ordered Ba0.5Ca0.5Al4 (No. 65) was studied in DFT-PBEsol, where its volume equals 21.9 Å³/atom.
Zn2SnGeO6 (No. 146) was studied in PBEsol+D3(BJ), where its computed band gap equals 1.53 eV.
Pd4GeTi (No. 187) (6 GPa) was studied in DFT-PBE, where its density of states within about 0.2 eV of the Fermi level equals 0.713 states/eV per atom.
TlInP2 (No. 160) was studied in MACE-MPA-0 (machine-learned potential), where its bulk modulus equals 64 GPa.
ZrHfSiO6 (No. 3) (2 GPa) was studied in DFT (r2SCAN), where its computed band gap equals 5.20 eV.
Within MACE-MPA-0 (machine-learned potential), WTiO4 (No. 65) (remark: doubtful: it relaxed to a cell whose proportions differ from the given one's by over 8%) is found to have a volume of 11.6 Å³/atom.
Within DFT-PBEsol, ZrO2 (P42/nmc) (-3% uniaxial strain along [001]) is found to have a volume of 10.8 Å³/atom. As measured, unstrained ZrO2 (P42/nmc) has a volume of 11.16 Å³/atom (diffraction).
Within DFT-PBE, a 2D form of LaCBr is found to have a mean distance to the nearest neighbour of 2.296 Å, a height between the outermost atoms of 6.934 Å, a lattice constant a of 4.089 Å, a lattice constant b of 7.497 Å and a mean distance from the La site to its first shell of neighbours of 2.505 Å.
Within vdW-DF-cx, RbCdSb (No. 129) is found to have a computed band gap of 0.00 eV.
Within MACE-MPA-0 (machine-learned potential), PbLa3As3S (No. 187) (remark: doubtful: the cell is unstable against strain in DFT) is found to have an elastic constant C11 of 55.78 GPa, an elastic constant C12 of 96.75 GPa, an elastic constant C13 of 25.12 GPa, an elastic constant C33 of 112.9 GPa and an elastic constant C44 of 10.21 GPa.
CaMg2Sb2 (No. 164) (cell parameters taken from CaMg2Bi2) was studied in DFT (r2SCAN), where its elastic constant C13 equals 14.36 GPa, its elastic constant C33 equals 63.99 GPa, its elastic constant C44 equals 24.56 GPa, its Poisson's ratio (Hill average) equals 0.198, its longitudinal speed of sound in a polycrystal equals 4.310 km/s and its transverse speed of sound in a polycrystal equals 2.644 km/s. As measured, unstrained CaMg2Sb2 (P-3m1) has a longitudinal speed of sound of 4.33 km/s (polycrystal) and a transverse speed of sound of 2.716 km/s (polycrystal).
TiCoPt3Si10 (R3m) was studied in vdW-DF (remark: doubtful: it includes the strain energy of another functional's geometry), where its energy of formation equals -0.17 eV/atom.
ordered MnSe0.5Te0.5 (No. 160) (ferromagnetic (10-10) planes stacked antiferromagnetically) was studied in HSEsol, where its net moment equals 0.00 μB/atom.
Li2AsPS6 (No. 8) (under biaxial strain of +2% in the (100) plane) was studied in PBE+SOC, where its mean electron mass equals 2.29 m_e.
Within DFT (r2SCAN), LaScO3 (No. 156) is found to have a lattice constant a of 3.697 Å, a lattice constant c of 5.865 Å, a density of 5.545 g/cm³, a mean distance to the nearest neighbour of 2.195 Å, a shortest distance from La to its first shell of neighbours of 2.351 Å and a longest distance from La to its first shell of neighbours of 2.772 Å. In experiments on LaScO3 (perovskite, Pnma), the density is 5.786 g/cm³ (from unit-cell volume).
Within PET-OMat-S (machine-learned potential), PdMnTe2Se2 (No. 10) is found to have a volume of 23.7 Å³/atom.
Within rigid-ion Morse (force field), ordered Mg0.5Zn0.5O (No. 8) (+2% (100) biaxial strain, out-of-plane dimension fixed) is found to have an energy relative to the unstrained cell of 8.684 meV/atom and a mean in-plane stress, positive in tension of 5.662 GPa.
Within MACE-MPA-0+D3(BJ) (machine-learned potential), MgCdZnO3 (No. 8) (+2% [001] uniaxial strain) is found to have a volume of 13.4 Å³/atom.
Sr2HoMn3O7 (Pmmm) was studied in PBE+U, where its lattice constant a equals 3.818 Å, its lattice constant b equals 4.022 Å and its lattice constant c equals 11.68 Å.
Co3Tl4In3 (No. 229) was studied in DFT-PBE, where its largest spin moment on one atom equals 1.140 μB.
HfZrNbN3 (No. 156) was studied in optB86b-vdW, where its density of states within about 0.4 eV of the Fermi level equals 0.354 states/eV per atom.
InAlSb2 (P3m1) (+1.5% uniaxial strain along [11-20], other dimensions held) was studied in DFT (r2SCAN), where its mean distance to the nearest neighbour equals 2.728 Å, its shortest distance from Sb to its first shell of neighbours equals 2.688 Å and its longest distance from Sb to its first shell of neighbours equals 2.849 Å.
Within DFT (LDA), ordered InP0.25As0.75 (No. 156) is found to have a volume of 26.9 Å³/atom.
Within DFT-PBE, Ga3AlP2As2 (No. 6) (under biaxial strain of +1.6% in the (001) plane) is found to have a computed band gap of 0.91 eV.
Within DFT-PBEsol, Zr2CN (No. 12) is found to have a volume of 12.4 Å³/atom.
Within DFT-PBE, BaSrTi2O6 (No. 160) (under biaxial strain of -1.6% in the (0001) plane) is found to have an energy relative to the unstrained cell of 6.986 meV/atom and a mean in-plane stress, positive in tension of -5.293 GPa.
HfNbTi2O8 (No. 35) was studied in SCAN, where its net moment equals 0.08 μB/atom.
Within DFT-PBE, WMoSiN (No. 25) is found to have a lattice constant a of 2.811 Å, a lattice constant b of 2.988 Å, a lattice constant c of 6.166 Å, a density of 10.32 g/cm³, a mean distance to the nearest neighbour of 2.277 Å and a shortest distance from Mo to its first shell of neighbours of 2.190 Å.
Within PET-OMAD-S (machine-learned potential), Sn2S2SeTe (P3m1) (remark: doubtful: it includes the strain energy of another functional's geometry) is found to have an energy of formation of -0.10 eV/atom.
Within PET-OMat-S (machine-learned potential), B1 LaP is found to have a volume of 27.7 Å³/atom. When LaP (Fm-3m) is measured, the volume is 27.18 Å³/atom (diffraction).
Within r2SCAN+D3(BJ), ordered InP0.5As0.5 (No. 156) (remark: doubtful: the gap is so narrow that the bands may be inverted) is found to have a hole mass (harmonic mean over directions) of 0.073 m_e.
Ta2NbN3 (P3) was studied in SevenNet-l3i5 (machine-learned potential), where its energy of formation equals -1.16 eV/atom.